At the PW91 level, tungstia (P4/nmm) shows a cell volume per atom of 14.3 Å³ per atom. Experiment gives it a volume of 13.83 Å³/atom (diffraction).
According to PBEsol, InGaSc4N6 (Cm) has a cell volume per atom of 13.1 Å³ per atom.
According to PBEsol, La2ScAlO6 (R-3) has a cell volume per atom of 11.9 Å³ per atom.
According to PBEsol, MnFe2 (P-3m1) has a cell volume per atom of 10.7 Å³ per atom.
At the PET-OMAD-S (machine-learned potential) level, AlIn3Ga2Sb6 (P1) shows a cell volume per atom of 31.5 Å³ per atom.
At the PBE level, Ga2GeSiO7 (Cm) shows a cell volume per atom of 11.5 Å³ per atom.
According to PET-OMAD-S (machine-learned potential), IrPtGeSi (Pmc21) has a cell volume per atom of 15.1 Å³ per atom.
At the MACE-MPA-0+D3(BJ) (machine-learned potential) level, Zn2Sn2As3P (C2) shows a cell volume per atom of 24.5 Å³ per atom.
According to r²SCAN, Sr2SeS (P4/mmm) has a cell volume per atom of 29.3 Å³ per atom.
According to PET-MAD-S 1.6 (machine-learned potential), LiAg3Pd2H4 (Amm2) has a cell volume per atom of 11.2 Å³ per atom.
According to PBEsol, Zr2NbCN2 (Imm2) has a cell volume per atom of 11.6 Å³ per atom.
According to PET-MAD-S 1.6 (machine-learned potential), GaAlSbBi (Cm) has a cell volume per atom of 30.7 Å³ per atom.
At the PBE level, cubic nickel diarsenide shows a cell volume per atom of 16.2 Å³ per atom. In the lab, it shows a volume of 16.01 Å³/atom (diffraction).
According to PET-OMat-S (machine-learned potential), NiAs-type chromium monoantimonide has a cell volume per atom of 20.5 Å³ per atom. Experimentally, it has a volume of 19.88 Å³/atom (diffraction).
According to MACE-MPA-0 (machine-learned potential), NaLiNb2O6 (R3) has a cell volume per atom of 12.6 Å³ per atom.
At the PET-OMat-S (machine-learned potential) level, Zr4C3N (Pm-3m) shows a cell volume per atom of 12.8 Å³ per atom.
According to r2SCAN+D3(BJ)-ATM, hafnium(IV) silicate (Cmmm) has a cell volume per atom of 10.1 Å³ per atom. Measurements on HfSiO4 (I41/amd) find a volume of 10.73 Å³/atom (diffraction).
According to PBE, In2GaAl3N6 (P31m) has a cell volume per atom of 12.5 Å³ per atom.
At the PET-MAD-S 1.6 (machine-learned potential) level, chalcopyrite silver indium ditelluride shows a cell volume per atom of 34.1 Å³ per atom. Experiment gives it a volume of 33.02 Å³/atom (diffraction).
At the EAM (force field) level, Pt5Au3Ag2 (P1) shows a cell volume per atom of 15.6 Å³ per atom.
According to PBE, Na3SbSe3S (R3m) has a cell volume per atom of 26.5 Å³ per atom.
At the PBEsol level, PdCdHgAl (Pm) shows a cell volume per atom of 18.4 Å³ per atom.
At the PBE level, IrRh2Al3 (P-3m1) shows a cell volume per atom of 13.6 Å³ per atom.
At the MACE-MPA-0+D3(BJ) (machine-learned potential) level, Ga4SeS3 (Cm) shows a cell volume per atom of 22.9 Å³ per atom.